{"compound": "CoZn6MnN2", "space_group": "I4/mmm", "method": "TM", "remark": "doubtful", "net magnetic moment μ [μ_B/atom]": 0.14}
{"compound": "Ni6SiGa", "space_group": "P4/mmm", "method": "TM", "net magnetic moment μ [μ_B/atom]": 0.14}
{"compound": "AlMn2B2 MAB phase", "space_group": "Cmmm", "system": "uniaxial strain ∥ [100]: +1%", "method": "r2SCAN", "net magnetic moment μ [μ_B/atom]": 0.19}
{"compound": "SrCo3Ga2", "space_group": "P6/mmm", "method": "HSE06", "net magnetic moment μ [μ_B/atom]": 0.83}
{"compound": "Zn3CuMgO5", "space_group": "Imm2", "method": "r2SCAN", "net magnetic moment μ [μ_B/atom]": 0.10}
{"compound": "FeCaOTe", "space_group": "P2_1/m", "method": "r2SCAN", "net magnetic moment μ [μ_B/atom]": 0.00}
{"compound": "YMoO4", "space_group": "C2/c", "method": "HSE03", "net magnetic moment μ [μ_B/atom]": 0.17}
{"compound": "V2WC3", "space_group": "Amm2", "method": "HSE12s", "net magnetic moment μ [μ_B/atom]": 0.33}
{"compound": "D03 Fe3Si", "system": "uniaxial strain ∥ [001]: -1.6%", "lab value": "unstrained Fe3Si (D0_3 (AlFe3 type), Fm-3m): saturation moment per atom 1.21 μB (6.5 K)", "method": "MVS", "net magnetic moment μ [μ_B/atom]": 1.79}
{"compound": "MoTaS3Te", "space_group": "P3m1", "system": "(0001)-plane biaxial strain: -2%", "method": "OFR2", "net magnetic moment μ [μ_B/atom]": 0.14}
{"compound": "CaFe2O3", "space_group": "Immm", "method": "PBEsol", "net magnetic moment μ [μ_B/atom]": 1.33}
{"compound": "1T-NiLi2O2", "method": "EV93", "net magnetic moment μ [μ_B/atom]": 0.40}
{"compound": "MnTiF6", "space_group": "Fm-3m", "method": "HSE06", "net magnetic moment μ [μ_B/atom]": 0.62}
{"compound": "CuNiBa2As2", "space_group": "P-6m2", "system": "at the lattice parameters of Ba2NiAuAs2", "method": "r2SCAN+rVV10", "net magnetic moment μ [μ_B/atom]": 0.05}
{"compound": "MoNiO3", "space_group": "R-3", "system": "(0001)-plane biaxial strain: -1%", "method": "HSE06", "remark": "doubtful: the run may have ended in a false, metastable or unconverged electronic or spin state", "net magnetic moment μ [μ_B/atom]": 0.20}
{"compound": "GaCoNi2", "space_group": "F-43m", "method": "WC", "net magnetic moment μ [μ_B/atom]": 0.42}
{"compound": "CoFe3B2", "space_group": "Fmm2", "method": "PBEsol", "net magnetic moment μ [μ_B/atom]": 0.99}
{"compound": "MoO2", "space_group": "Fm-3m", "method": "HISS", "net magnetic moment μ [μ_B/atom]": 0.67}
{"compound": "Zn2MnBa2As2O2", "space_group": "I4/mmm", "system": "(001)-plane biaxial strain: +1%", "method": "PBEsol", "net magnetic moment μ [μ_B/atom]": 0.53}
{"compound": "Ni3Pd", "space_group": "I4/mmm", "lab value": "Ni0.75Pd0.25 (alloy, Fm-3m): saturation moment per atom 0.59 μB", "method": "BLYP", "net magnetic moment μ [μ_B/atom]": 0.58}
{"compound": "TiNiGe", "space_group": "P-6m2", "system": "on the lattice of TiIrGe", "method": "HSE06", "remark": "doubtful", "net magnetic moment μ [μ_B/atom]": 0.07}
{"compound": "Ga2CoFe", "space_group": "C2/m", "method": "PBEsol+SOC", "net magnetic moment μ [μ_B/atom]": 0.09}
{"compound": "L12 Pd3Cr", "system": "uniaxial strain ∥ [001]: -1%", "method": "PBEsol", "net magnetic moment μ [μ_B/atom]": 0.00}
{"compound": "Cu3Au-type Pt3Mn", "lab value": "saturation moment per atom 1.03 μB (Cu3Au type, 77 K)", "method": "HSE06", "net magnetic moment μ [μ_B/atom]": 1.28}